DFT-PBEsol predicts that a sheet of HfS3 has a calculated min. direct gap of 1.031 eV.
RPBE gives CoSi (space group F-43m) (remark: doubtful: it includes the strain energy of another functional's geometry) an energy per atom referenced to the P213 structure of 945.6 meV/atom.
PET-MAD-S 1.6 (machine-learned potential) gives Zn₅CdO₆ (space group Cm) (+0.8% (100) biaxial strain) a V/N of 13 A^3/atom.
DFT-PBEsol predicts that VOSe (space group Cmmm) (uniaxial strain ε = -1.2% along [100]) has a density of states within about 0.2 eV of the Fermi energy of 0.509 states/eV per atom, a spin polarization around the Fermi energy of 68.61 %, a maximum site-projected spin moment of 1.092 μB, a strain energy Es of 2.198 meV/atom and a uniaxial normal stress (compression negative) of -4.013 GPa.
DFT-PBEsol gives NbLaSr₂O₆ (space group P4/mmm) a calculated density of 5.279 g cm⁻³, an average nearest-neighbor distance of 2.241 Å, a unit-cell edge length a of 4.292 Å, a unit-cell parameter c of 8.589 Å and a mean bond length between the La site and its 6 nearest neighbours of 2.232 Å.
DFT (LDA) predicts that PbSiAs2 (space group R3m) has a density of states within about 0.2 eV of the Fermi energy of 0.149 states/eV per atom.
Stillinger-Weber (force field) predicts that Hg₂Cd₂S₃Se (space group P3m1) (+2% (101̄0) biaxial strain) has a V/N of 26 A^3/atom.
Measurements on unstrained LiCoO2 (rhombohedral layered, R-3m) find a highest zone-centre phonon of 595 cm⁻¹ (Raman spectroscopy). BLYP predicts that O3-lithium cobalt oxide (-0.5% (112̄0) biaxial strain) (remark: without LO-TO splitting) has a highest-frequency Γ mode without LO–TO splitting of 560 cm⁻¹.